* MoIn₂O₆ in P4₂/mnm, tetragonal: HSE06 calculated E_g 2.2 eV
* PdCo₃ in Pmm2, orthorhombic: PBE D(E) averaged from about 0.2 eV below to about 0.2 eV above E_F 0.769 states/eV per atom, ⟨v_F⟩ 3.244 10⁵ m/s, spin polarization P close to the Fermi level -63.28 %, largest on-site spin moment 1.790 μB
* Ba2YNbO6 in Fm-3m, +1.8% shear strain between [110] and [001]: PBEsol strain energy 1.005 meV per atom, τ 1.187 GPa
* Ta2W2GeSi7 in Imm2: AM05 E_f -0.5 eV/atom
* low-cristobalite GaPO₄: PBEsol calculated lowest direct bandgap 4.298 eV [measured: GaPO4 (P3121): band gap = 7.1 eV]
* Pb₂SeTe in R3̄m, rhombohedral: revPBE calculated E_g 0.5 eV [measured: PbSe0.5Te0.5 (alloy, Fm-3m): band gap = 0.3 eV (300 K, optical gap)]
* W₂Te₃S, two-dimensional structure: LDA (remark: doubtful: it includes the strain energy of another functional's geometry) E_f -0.2 eV/atom
* Cr₃Ge in Pm3̄m, cubic: PBEsol ρ 7.992 g/cm^3, mean NN distance 2.561 angstrom, unit-cell parameter a 3.622 angstrom, average distance from the Cr site to its 12 nearest neighbors 2.561 angstrom [measured: Cr3Ge (cubic, Pm-3n): density = 7.68 g/cm³ (theoretical)]
* HgPd in P4/mmm, tetragonal, cell parameters taken from PdZn: revPBE D(E) averaged from about 0.2 eV below to about 0.2 eV above E_F 0.294 states/eV per atom, ⟨v_F⟩ 9.283 10⁵ m/s
* Pd₃K₂Se₄ in Fddd, orthorhombic: PBEsol calculated E_g 0.7 eV
* L12 GaPt₃ in Pm3̄m, cubic, [001] axis strained uniaxially by +3%: PBE D(E) averaged from about 0.2 eV below to about 0.2 eV above E_F 0.705 states/eV per atom, ⟨v_F⟩ 3.358 10⁵ m/s, tension-positive uniaxial stress 5.558 GPa
* tetragonal NbNaO₃ in P4/mbm, tetragonal: PBE unit-cell parameter a 5.536 angstrom, cell length c 3.982 angstrom, ρ 4.460 g/cm^3, mean NN distance 2.102 angstrom, shortest Na nearest-neighbour distance 2.544 angstrom, longest Na bond length in the first coordination shell 3.066 angstrom [measured: a = 5.564, c = 3.943 Å (phase II, tetragonal, 873 K); NbNaO3 (orthorhombic, Pbcm): density = 4.55 g/cm³]